Calculated properties

Q: What does PBE give for HfSnO$_{4}$ (P2$_{1}$2$_{1}$2, orthorhombic)?
A: The cell volume per atom is 12.4 A^3/atom.

Task: estimate the PBE+D3(BJ) result for Al$_{3}$B$_{3}$N$_{4}$Sb$_{2}$ (P3m1, trigonal) (remark: doubtful: the cell may not be fully relaxed).
Answer: crystallographic density D$_{x}$ 3.019 g/cm^3 and cell length c 30.73 angstrom

Q: What does optB88-vdW give for ordered AuAl$_{1.25}$Ga$_{0.75}$ (P$\bar{4}$2m, tetragonal) (P-42m order with 58% unlike pairs)?
A: The DOS within ~0.4 eV of E$_{F}$ is 0.336 states/eV per atom.

Q: What does LDA give for NaGe$_{5}$ (P$\bar{4}$2$_{1}$m, tetragonal) (-2% uniaxial strain along [110])?
A: The calculated energy gap is 0.00 eV.

Task: estimate the PBEsol result for In4N2PSb (Cm) (+2% biaxial strain in the (001) plane).
Answer: DOS within ~0.2 eV of E$_{F}$ 0.247 states/eV per atom, E(ε) − E(0) 4.582 meV per atom and ⟨σ$_{∥}$⟩ (tension positive) 1.750 GPa

Task: estimate the HSE06@PBE result for ordered Si$_{0.5}$Ge$_{0.5}$ (Cm, monoclinic) (+1.5% shear strain between [010] and [001]).
Answer: calculated minimum direct band gap 1.446 eV

Task: estimate the PET-MAD-S 1.6 (machine-learned potential) result for ordered Cd$_{0.5}$Zn$_{0.5}$Se (P3m1, trigonal) (at 6 GPa).
Answer: cell volume per atom 23.4 A^3/atom

Task: estimate the AM05 result for B2 HfRu (Pm$\bar{3}$m, cubic).
Answer: K$_{0}$ 217 GPa

Task: estimate the PBEsol result for ordered Sn$_{0.5}$Si$_{0.5}$O$_{2}$ (Cmmm, orthorhombic) (remark: without LO-TO splitting).
Answer: highest phonon wavenumber at q = 0 (without LO–TO splitting) 826 cm-1

Q: What does PET-MAD-S 1.6 (machine-learned potential) give for ordered HgS$_{0.2}$Te$_{0.8}$ (R3m, rhombohedral)?
A: The cell volume per atom is 33.6 A^3/atom.

Q: What does r2SCAN+rVV10 give for Ge$_{2}$VSbTe$_{5}$ (P3m1, trigonal)?
A: The DOS within ~0.2 eV of E$_{F}$ is 0.393 states/eV per atom, the spin polarization P close to the Fermi level is 84.62 % and the largest local spin magnetic moment μ$_{spin}$ is 2.316 μ_B.

Q: What does PBE give for ScAs (Fm-3m) (on the lattice of YAs)?
A: The Poisson's ratio (Voigt–Reuss–Hill average) is 0.159, the longitudinal sound speed in the polycrystalline material is 4.538 km/s, the polycrystalline shear wave velocity is 2.889 km/s and the Debye temperature Θ$_{D}$ from the average sound velocity is 324.2 K.

Q: What does PBE give for Ru$_{4}$PtCu$_{4}$Al$_{3}$ (Cm, monoclinic) (+1% biaxial strain in the (001) plane)?
A: The cell volume per atom is 13.7 A^3/atom.

Q: What does PBE+D3(BJ) give for In2PI (R3m) (at 2 GPa)?
A: The volume change is -7.497 %.

Task: estimate the MACE-MPA-0 (machine-learned potential) result for La$_{7}$Pt$_{3}$ (P6$_{3}$mc, hexagonal).
Answer: formation energy from the elements -0.79 eV/atom

Task: estimate the r2SCAN+rVV10 result for Ge$_{2}$In$_{2}$O$_{5}$ (P$\bar{3}$m1, trigonal).
Answer: cell volume per atom 13.3 A^3/atom

Task: estimate the LDA result for RbSO2F (P21/m) (-1% biaxial strain in the (001) plane).
Answer: calculated energy gap 4.03 eV

Task: estimate the r2SCAN result for LaAgLi (P$\bar{6}$m2, hexagonal).
Answer: DOS within ~0.2 eV of E$_{F}$ 0.850 states/eV per atom and Fermi velocity averaged over the Fermi surface 3.560 10⁵ m/s

Task: estimate the optB88-vdW result for ordered Hf$_{0.5}$Zr$_{0.5}$Se$_{2}$ (P2$_{1}$/m, monoclinic) (remark: doubtful).
Answer: hole conductivity effective mass (directional harmonic mean) 0.307 m_e

Task: estimate the LDA result for ordered AlAs$_{0.5}$P$_{0.5}$ (P$\bar{4}$m2, tetragonal).
Answer: cell parameter a 3.913 angstrom, cell length c 5.530 angstrom, crystallographic density D$_{x}$ 3.135 g/cm^3, average distance from each atom to its closest neighbor 2.382 angstrom, d$_{min}$(P–first shell) 2.369 angstrom and longest center-to-vertex distance in the P coordination polyhedron 2.369 angstrom

Q: What does LDA give for cadmoselite (cadmium(II) selenide)?
A: The C33 is 90.52 GPa, the C44 is 13.73 GPa, the Poisson's ratio (Voigt–Reuss–Hill average) is 0.369, the longitudinal sound speed in the polycrystalline material is 3.661 km/s, the polycrystalline shear wave velocity is 1.669 km/s and the Debye temperature Θ$_{D}$ from the average sound velocity is 185.4 K.
When it is measured, the C33 is 83.6 GPa (hexagonal, single crystal, constant electric field), the C44 is 13.15 GPa (wurtzite, single crystal, 298 K, adiabatic), the Poisson's ratio is 0.37, the longitudinal speed of sound is 3.57 km/s (single crystal, low temperature, resonant Brillouin scattering), the transverse speed of sound is 1540 m/s, or 1.54 km/s (hexagonal, class 6mm, piezoelectrically stiffened shear mode v4D) and the Debye temperature is 181.7 K (at 0 K).

Task: estimate the PBEsol result for vanadium-gallium (Cmmm, orthorhombic).
Answer: cell volume per atom 13.4 A^3/atom

Q: What does HSE06@PBE give for a 2D sheet of MoSeTe (+1.5% uniaxial strain in its plane, at right angles to a shortest lattice vector)?
A: The calculated energy gap is 1.66 eV.

Q: What does rSCAN give for aluminium antimonide (Pa$\bar{3}$, cubic) (remark: doubtful: it includes the strain energy of another functional's geometry)?
A: The formation energy from the elements is -0.13 eV/atom.
As measured, AlSb (F-43m) has a formation enthalpy of -50.2 kJ/mol, or -0.26 eV/atom.

Q: What does PBE give for FeCo$_{3}$S$_{8}$ (R$\bar{3}$, rhombohedral)?
A: The cell parameter a is 7.742 angstrom, the cell length c is 9.490 angstrom, the crystallographic density D$_{x}$ is 4.946 g/cm^3, the average distance from each atom to its closest neighbor is 2.212 angstrom, the d$_{min}$(S–first shell) is 2.144 angstrom and the longest center-to-vertex distance in the S coordination polyhedron is 2.305 angstrom.

Task: estimate the rev-vdW-DF2 result for Ga3B3N5As (P3m1).
Answer: cell parameter a 3.038 angstrom, cell length c 20.07 angstrom, crystallographic density D$_{x}$ 4.001 g/cm^3 and average distance from each atom to its closest neighbor 1.785 angstrom

Task: estimate the rev-vdW-DF2 result for WVS2Se2 (P3m1) (+2.4% biaxial strain in the (0001) plane).
Answer: (0001) out-of-plane strain -1.037 %

Task: estimate the SevenNet-0 (machine-learned potential) result for CdZnGa4O8 (C2/m) (-0.5% biaxial strain in the (001) plane).
Answer: cell volume per atom 11.3 A^3/atom

Q: What does PBEsol give for tellurium (Pm$\bar{3}$m, cubic)?
A: The cell volume per atom is 31.3 A^3/atom.
Measurements on Te (P3221) find a volume of 33.77 Å³/atom (diffraction).

Q: What does mBJ give for Li2ZrTeO6 (R3)?
A: The calculated energy gap is 4.06 eV.
As measured, it has a band gap of 4.06 eV.

Q: What does PET-OMAD-S (machine-learned potential) give for Pt$_{3}$Cd$_{3}$Sn$_{2}$ (Pm, monoclinic) (+1% uniaxial strain along [001])?
A: The cell volume per atom is 19.0 A^3/atom.

Task: estimate the r2SCAN result for InGaAlP3 (P63mc).
Answer: formation energy from the elements -0.51 eV/atom